| crystal | symmetry | case | observed | theory | volume [Å³/atom] |
|---|---|---|---|---|---|
| cubic PmPd₄Hg | #216 | - | - | r2SCAN meta-GGA | 18.2 |
| chalcopyrite AgAlS₂ | - | - | volume 20.80 Å³/atom (diffraction) | HSE06 hybrid DFT | 21.4 |
| monoclinic Co₂Sn₅ | #15 | - | - | r2SCAN meta-GGA | 19.9 |
| orthorhombic Sc₃Bi₂Se | #70 | - | - | r2SCAN meta-GGA | 24.8 |
| BaCu2O2 | I41/amd | - | volume 16.48 Å³/atom (diffraction) | r2SCAN+U | 16.4 |
| hexagonal ScPtIn | #189 | - | - | r2SCAN meta-GGA | 19.4 |
| triclinic LuBiB₁₅C₁₁N₁₅H₂₆Te₃ | #1 | - | - | r2SCAN+rVV10 | 10.2 |
| rhombohedral AsP₃ | #146 | - | - | HSE06 hybrid DFT | 20.4 |
| cubic HfTi₃Ir₄GeSb₃ | #215 | - | - | r2SCAN meta-GGA | 19.2 |
| tetragonal BeSiP₂ | #115 | - | - | r2SCAN meta-GGA | 16.6 |
| hexagonal Zr₄N₃ | #194 | - | - | GGA-PBEsol | 13.6 |
| orthorhombic CaSn₄ | #63 | - | - | r2SCAN meta-GGA | 27.5 |
| tetragonal Ac₅InTe₄ | #87 | - | - | r2SCAN+rVV10 | 38.1 |
| monoclinic TiSn₃Ge₄O₁₆ | #3 | - | - | r2SCAN meta-GGA | 10.2 |
| triclinic Ge₃SiS₈ | #1 | - | - | optB86b-vdW | 24.2 |
| orthorhombic BaNb₂O₆ | #55 | - | BaNb2O6 (P21/c): volume 13.86 Å³/atom (diffraction) | r2SCAN+rVV10 | 13.7 |
| MgGeO3 | P63/mmc | no spin | MgGeO3 (C2/c): volume 10.88 Å³/atom (293 K, diffraction) | r2SCAN+U | 10.4 |
| cubic InGaF₆ | #201 | - | - | r2SCAN meta-GGA | 13.9 |
| orthorhombic Ba₃Si₄C₂ | #72 | - | - | r2SCAN meta-GGA | 26.9 |
| orthorhombic SrPbHf₂O₆ | #31 | - | - | r2SCAN meta-GGA | 13.8 |
| tetragonal SrSnP₂ | #122 | - | - | HSE06+D3 | 25.9 |
| trigonal CrSbSiO₆ | #163 | - | - | r2SCAN+U | 9.5 |
| monoclinic LaNbO₄ | #4 | - | LaNbO4 (C2/c): volume 13.95 Å³/atom (diffraction) | r2SCAN meta-GGA | 13.7 |
| tetragonal HfIr₃H | #123 | - | - | r2SCAN meta-GGA | 12.7 |
| orthorhombic Cs₂Cu₂GeTe₄ | #72 | - | - | r2SCAN meta-GGA | 33.7 |
| tetragonal MgBe₄Se₅ | #82 | - | - | r2SCAN meta-GGA | 18.8 |
| monoclinic Cs₄HgGa₂SiTe₈ | #9 | - | - | r2SCAN meta-GGA | 41.1 |
| In4PbBi3 | P4mm | - | - | r2SCAN+rVV10 | 30.0 |
| monoclinic CsGaTe₂ | #15 | - | - | r2SCAN+rVV10 | 39.9 |
| triclinic GeB₂O₅ | #1 | - | - | HSE06 hybrid DFT | 15.9 |
| Ag2Ru3Te6S | Pm | - | - | r2SCAN meta-GGA | 22.2 |
| rhombohedral Mo₁₉S₃₂ | #160 | - | - | r2SCAN+rVV10 | 18.7 |